First-principles data

rhombohedral Ni4AgCuSn2 [#166], under uniaxial strain of +1.6% in the [1-100] direction by PET-OMat-S (machine-learned potential) => volume 14.0 Å³/atom
Ti4MoN5 [R-3m], +1% biaxial strain in the (0001) plane by PET-OMat-S (machine-learned potential) => volume 9.8 Å³/atom
tetragonal Ba2SnTiO6 [#123], sheared by +4.5% between the [100] and [001] axes by PET-OMat-S (machine-learned potential) => energy relative to the unstrained cell 8.932 meV/atom, shear stress 4.591 GPa
Ta3CN2 [Pmm2] by SCAN => density of states within about 0.4 eV of the Fermi level 0.214 states/eV per atom
cubic ordered CdTe0.25S0.75 [#215], +2.4% [111] uniaxial strain, lateral dimensions fixed by PET-MAD-S 1.6+D3(BJ) (machine-learned potential) => lowest optical phonon at the zone centre (negative if imaginary) 45.17 cm⁻¹
AgHF2 [R-3m] by GW (G₀W₀@PBE) => theoretical smallest direct gap 4.561 eV
tetragonal Sr2TiNbO6 [#123] by PBEsol => lowest optical phonon at the zone centre (negative if imaginary) 87.57 cm⁻¹
SrH4O3 [Pmc21] by GLLB-SC => mean electron effective mass 0.54 m_e
tetragonal strontium gallium tantalate [#87], -0.5% biaxial strain parallel to (001) by mBJ => mean electron effective mass 1.68 m_e
CsPbClI2 [Pmmm] by PET-OMAD-S (machine-learned potential) (remark: without LO-TO splitting) => highest zone-center phonon frequency 119 cm-1
orthorhombic TaWMo [#42], +3% [100] uniaxial strain, lateral dimensions fixed by PET-OMat-S (machine-learned potential) => energy relative to the unstrained cell 17.18 meV/atom, uniaxial stress, positive in tension 10.70 GPa
In6Se5S, freestanding sheet, +2% uniaxial strain along the shortest lattice vector by r²SCAN+D3(BJ) (remark: doubtful) => hole mass (harmonic mean over directions) 4.257 m_e
B27 iron monoboride, spin-unpolarized by revPBE => theoretical band gap 0.00 eV; vs measured: FeB (Pnma): band gap = 0 eV (a metal, no gap)
monoclinic ordered GaP0.75As0.25 [#8] by HSE06@PBE => theoretical smallest direct gap 1.954 eV
vacancy-ordered double perovskite Cs2PbCl6 [Fm-3m], +2.25% uniaxial strain along [111] by RPBE => volume 36.7 Å³/atom; vs measured: unstrained Cs2PbCl6 (Fm-3m): volume = 31.39 Å³/atom (diffraction)
face-centered cubic cobalt by LDA => bulk modulus 260 GPa; vs measured: bulk modulus = 187 GPa (fcc)
m-hafnium oxide by AM05 (remark: doubtful: it includes the strain energy of another functional's geometry) => energy relative to the C2/m structure -66.70 meV/atom
orthorhombic TaWRu2 [#47], external pressure of 5 GPa by AM05 => density of states within about 0.2 eV of the Fermi level 1.031 states/eV per atom, mean Fermi velocity 4.339 10⁵ m/s
tetragonal ordered Mg0.5Cd0.5SnAs2 [#82] by PET-OMat-S+D3(BJ) (machine-learned potential) => shear modulus (Hill average) 20.70 GPa, Young's modulus (Hill average) 54.69 GPa, elastic constant C11 67.50 GPa, elastic constant C12 43.22 GPa, elastic constant C13 42.59 GPa, elastic constant C33 67.05 GPa
orthorhombic NbSnO4 [#65], external pressure of 9 GPa by PBEsol => volume 11.6 Å³/atom
iron(II) chromate, freestanding sheet, uniaxial strain εyy = +3%, y in-plane and ⊥ shortest lattice vector by PET-OMat-S (machine-learned potential) => energy relative to the unstrained cell 1.472 meV/atom, uniaxial stress, positive in tension 0.554 N/m
tetragonal CuZn2GaS4 [#121] by PET-MAD-S 1.6 (machine-learned potential) => volume 19.1 Å³/atom; vs measured: volume = 19.03 Å³/atom (299 K, diffraction)
trigonal lanthanum silver oxysulfide [#156], +1.6% biaxial strain parallel to (0001) by PET-OMat-S (machine-learned potential) (remark: without LO-TO splitting) => highest zone-center phonon frequency 245 cm-1
cubic TiNbCo4 [#216] by revPBE (remark: doubtful: the cell isn't fully relaxed) => net magnetic moment 0.28 μB/atom